{"compound": "tetragonal ordered ZrCuAgIn0.5Al0.5", "space_group": "P-4m2, tetragonal", "method": "HSE06", "theoretical electronic band gap [eV]": 0.00}
{"compound": "cubic Pt3Al", "system": "(110) in-plane biaxial strain of +1.6%, no out-of-plane cell relaxation", "method": "HSE06", "theoretical electronic band gap [eV]": 0.00}
{"compound": "cubic LaZr3N4", "space_group": "Pm-3m, cubic", "method": "r2SCAN", "formation energy from the elements [eV per atom]": -1.59}
{"compound": "tetragonal Zr2Ge", "space_group": "I4/mcm, tetragonal", "method": "v2-sregTM", "density of electronic states g(E) within roughly 0.2 eV on either side of the Fermi level [states/eV per atom]": 0.479}
{"compound": "orthorhombic Zr2Ni2Sn", "space_group": "Cmmm, orthorhombic", "system": "(010) in-plane biaxial strain of +0.75%", "method": "PBEsol", "remark": "without LO-TO splitting", "maximum zone-center phonon frequency (no LO-TO splitting) [cm^-1]": 254}
{"compound": "BaSi2", "space_group": "P4332", "system": "+1.5% uniaxial strain along [001]", "method": "HSE06", "volume per atom [Å³ per atom]": 25.4, "observed": "unstrained BaSi2 (P-3m1): volume = 25.20 Å³/atom (diffraction)"}
{"compound": "tetragonal CaZnSSe", "space_group": "P-4m2, tetragonal", "method": "RS-DDH+SOC", "theoretical electronic band gap [eV]": 3.08}
{"compound": "CaPdAg4", "space_group": "F-43m", "method": "PBEsol", "remark": "without LO-TO splitting", "maximum zone-center phonon frequency (no LO-TO splitting) [cm^-1]": 269}
{"compound": "tetragonal ZnS", "space_group": "I4/m, tetragonal", "method": "HSE06", "remark": "doubtful: it includes the strain energy of another functional's geometry", "formation energy from the elements [eV per atom]": -0.82, "observed": "ZnS (phase not stated): formation enthalpy = -200.8 kJ/mol (298 K)"}
{"compound": "orthorhombic TaZr2TiN4", "space_group": "Pmm2, orthorhombic", "method": "r2SCAN+SOC", "theoretical electronic band gap [eV]": 0.00}
{"compound": "1T-TaS2", "space_group": "P-3m1, trigonal", "system": "uniaxial strain ∥ [11-20]: +2.4%", "method": "r2SCAN+D3(BJ)", "mean lateral strain ε_lat [%]": -0.481}
{"compound": "orthorhombic ordered Hf0.75Zr0.25", "space_group": "Pmm2, orthorhombic", "method": "r2SCAN", "formation energy from the elements [eV per atom]": 0.00}
{"compound": "hexagonal HfTiOS", "space_group": "P63mc, hexagonal", "method": "MACE-MPA-0 (machine-learned potential)", "remark": "doubtful: it relaxed to a cell whose proportions differ from the given one's by over 8%", "minimum optical phonon frequency ω_min at the Γ point (imaginary modes negative) [cm^-1]": 52.77}
{"compound": "BaIrPdO6", "space_group": "P312", "system": "-2.4% biaxial strain in the (0001) plane", "method": "MACE-MPA-0 (machine-learned potential)", "remark": "without LO-TO splitting", "maximum zone-center phonon frequency (no LO-TO splitting) [cm^-1]": 624}
{"compound": "rhombohedral Cu2SnCl6", "space_group": "R3, rhombohedral", "method": "HSE06+D3(BJ)", "theoretical smallest direct gap [eV]": 2.418}
{"compound": "TaNb3N4O4", "space_group": "Cm", "method": "r2SCAN", "total (electronic + ionic) dielectric constant": 52.1}
{"compound": "orthorhombic ordered GaAs0.5Sb0.5", "space_group": "Pmm2, orthorhombic", "method": "r2SCAN", "calculated density [g/cm^3]": 5.431, "average nearest-neighbor distance ⟨dNN⟩ [Å]": 2.515, "cell length a [Å]": 4.179, "unit-cell parameter b [Å]": 12.57, "c [Å]": 5.870, "average distance from the Ga site to its 4 nearest neighbors [Å]": 2.558}
{"compound": "rhombohedral In7PAs6", "space_group": "R3m, rhombohedral", "system": "uniaxial strain ∥ [11-20]: +2%", "method": "GFN1-xTB (tight binding)", "volume per atom [Å³ per atom]": 28.0}
{"compound": "monoclinic SrS3", "space_group": "Pc, monoclinic", "method": "r2SCAN", "calculated density [g/cm^3]": 3.029, "average nearest-neighbor distance ⟨dNN⟩ [Å]": 2.313, "cell length a [Å]": 5.211, "unit-cell parameter b [Å]": 7.018, "c [Å]": 7.107, "angle between the a and c axes of the conventional cell [degrees]": 129.2}
{"compound": "Ta2VCo3", "space_group": "R-3m", "method": "r2SCAN-L", "density of electronic states g(E) within roughly 0.4 eV on either side of the Fermi level [states/eV per atom]": 1.081}
{"compound": "trigonal BaIrSiO6", "space_group": "P312, trigonal", "method": "HSE06", "remark": "without LO-TO splitting", "maximum zone-center phonon frequency (no LO-TO splitting) [cm^-1]": 780}
{"compound": "rhombohedral KMg4As3", "space_group": "R-3m, rhombohedral", "system": "in the unit cell of KMg4Sb3", "method": "PBEsol+D3", "remark": "without LO-TO splitting", "maximum zone-center phonon frequency (no LO-TO splitting) [cm^-1]": 330}
{"compound": "orthorhombic Ba2SrNa", "space_group": "Pmmm, orthorhombic", "method": "r2SCAN", "volume per atom [Å³ per atom]": 57.0}
{"compound": "trigonal ordered Hf0.8Ti0.2S1.2Se0.8", "space_group": "P3m1, trigonal", "system": "uniaxial strain ∥ [1-100]: -0.5%", "method": "rVV10", "theoretical smallest direct gap [eV]": 0.272}
{"compound": "tetragonal Ti2NiAg", "space_group": "P4/mmm, tetragonal", "method": "r2SCAN", "in-plane ρ0 × λ (⊥ c) [10⁻¹⁶ Ω m²]": 6.157, "ρλ along the c-axis [10⁻¹⁶ Ω m²]": 9.902}
{"compound": "tetragonal ZrCuGe2", "space_group": "P4/nmm, tetragonal", "method": "PBEsol", "formation energy from the elements [eV per atom]": -0.57}
{"compound": "tetragonal LaCoP", "space_group": "I41md, tetragonal", "system": "(001) in-plane biaxial strain of +1.6%, no out-of-plane cell relaxation", "method": "PET-OMat-S (machine-learned potential)", "remark": "without LO-TO splitting", "maximum zone-center phonon frequency (no LO-TO splitting) [cm^-1]": 307}
{"compound": "monoclinic Fr2KIBr2", "space_group": "C2/m, monoclinic", "method": "PBEsol", "average electron effective mass [m0]": 0.32}
{"compound": "WTiPd4", "space_group": "P4/mmm", "method": "PBEsol", "remark": "without LO-TO splitting", "maximum zone-center phonon frequency (no LO-TO splitting) [cm^-1]": 271}
{"compound": "monoclinic TaAu5", "space_group": "C2/m, monoclinic", "system": "(001) in-plane biaxial strain of +3%", "method": "HSE06", "theoretical electronic band gap [eV]": 0.00}
{"compound": "CrB-type ZrAl", "method": "PBEsol", "transverse sound velocity vt of the polycrystalline aggregate [km/s]": 3.708, "ΘD (elastic) [K]": 457.1}
{"compound": "trigonal Sc3As2S", "space_group": "P-3m1, trigonal", "method": "PBEsol", "minimum optical phonon frequency ω_min at the Γ point (imaginary modes negative) [cm^-1]": 123.7}